β-quartz-type AlPO4, (0001) plane strained biaxially by +2%
functional: PBEsol
strain energy per atom: 3.696 meV per atom
average in-plane stress (σxx + σyy)/2 (tensile > 0): 2.208 GPa

tetragonal Ni2CoSi2 (I4/mmm)
functional: r²SCAN
D(E) averaged from about 0.2 eV below to about 0.2 eV above EF: 0.422 states/eV per atom
spin polarization near the Fermi level: -7.35 %
highest spin magnetic moment among all atomic sites: 1.950 Bohr magnetons

monoclinic TaLaSrBaO6 (Cm), ε = +3% along [001], all other strain components zero
functional: HSE06
mean nearest-neighbour (NN) spacing: 2.173 Å
shortest La–neighbor distance in the first coordination shell: 2.384 Å
longest La–X distance (X = first-shell neighbor): 2.441 Å

Hf3Zr2Se7Te3 (P3m1)
functional: LDA
D(E) averaged from about 0.4 eV below to about 0.4 eV above EF: 0.247 states/eV per atom

triclinic BaSbH (P1), (010) plane strained biaxially by -1.5%
functional: PBEsol
lattice parameter along the a axis: 5.284 Å
unit cell dimension b: 5.478 Å
unit-cell parameter c: 6.442 Å
calculated density: 5.288 g/cm3
mean nearest-neighbour (NN) spacing: 2.128 Å
shortest Sb–neighbor distance in the first coordination shell: 2.708 Å

tetragonal SmSF (P4/nmm)
functional: HSE06
remark: doubtful
calculated VBM–CBM gap: 1.05 eV
observed: band gap 2.53 eV (optical absorption edge)

monoclinic C10H24P2O4 (C2/m), under uniaxial strain of -1% in the [001] direction
functional: rVV10
remark: doubtful
directionally averaged hole effective mass (harmonic mean): 3.115 m_0

monoclinic GaNi2S3 (Cm)
functional: MACE-MPA-0 (machine-learned potential)
volume: 17.6 A^3/atom